Calculated properties

Task: estimate the PET-OMat-S (machine-learned potential) result for CdHgZnTe3 (Cc).
Answer: modulus of rigidity (Hill average) 15.64 GPa, Young's modulus (Voigt–Reuss–Hill average) 41.03 GPa, maximum zone-centre phonon frequency ω_max of the modelled cell 163.9 cm-1, configurational energy relative to the ordered Cm structure containing 71% unlike pairs -0.057 meV atom⁻¹, Poisson's ratio νH in the Hill approximation 0.312 and polycrystalline P-wave velocity 3.042 km/s

Task: estimate the PET-MAD-S 1.6 (machine-learned potential) result for Na5LiS6 (Amm2).
Answer: formation enthalpy -1.02 eV atom⁻¹

Task: estimate the MACE-MPA-0+D3(BJ) (machine-learned potential) result for Li9P2N (R-3m).
Answer: atomic volume 15.8 Å³/atom

Q: What does LAK give for VFeCoGe (F-43m) (remark: doubtful)?
A: The net spin moment is 0.51 Bohr magnetons per atom.
In the lab, VFeCoGe (alloy, Im-3m) shows a saturation moment per atom of 0.4481 μB (100 K, magnetization isotherm to 3 T).

Q: What does HSE give for HfPtSi (Pnma) (remark: doubtful: the step to a band edge, which was taken from another method's bands, may not hold here)?
A: The calculated bandgap energy is 0.00 eV.

Task: estimate the AM05 result for B1 LaN.
Answer: polycrystalline P-wave velocity 5.583 km/s, transverse wave speed cT in a polycrystalline solid 3.117 km/s and elastic Debye temperature θD 393.4 K
Experimentally, it has a Debye temperature of 300 K (B1, calorimetric, computed per mole of metal atoms only, low-temperature specific heat).

Q: What does PBE+D3(BJ) give for WMoSe4 (P-6m2) (+2.25% biaxial strain in the (0001) plane)?
A: The strain energy per atom is 13.08 meV atom⁻¹ and the avg. in-plane stress (+ = tension) is 4.724 GPa.

Task: estimate the MACE-MPA-0 (machine-learned potential) result for GeSi2C2Sn (Imm2) (-0.5% uniaxial strain along [010]).
Answer: strain energy per atom 0.112 meV atom⁻¹ and stress along the uniaxial loading direction (positive for tension) -0.500 GPa

Q: What does GGA-PBEsol give for NaNbO3 (Amm2)?
A: The formation enthalpy is -2.55 eV atom⁻¹.
In the lab, NaNbO3 (orthorhombic, Pbcm) shows a formation enthalpy of -1287 kJ/mol (298 K).

Task: estimate the rev-vdW-DF2 result for Ga4B2N3P3 (P3m1).
Answer: atomic volume 13.5 Å³/atom

Task: estimate the LDA result for an isolated sheet of NbS2 (+3% uniaxial strain in its plane, at right angles to a shortest lattice vector).
Answer: mean density of states in a window of roughly ±0.2 eV centred on EF 0.890 states/eV per atom

Q: What does GGA-PBE give for CuAu-I ordered InGaAs2 (P-4m2) (+1.5% uniaxial strain along [110]) (remark: without LO-TO splitting)?
A: The highest optical phonon frequency at Γ is 230 cm-1.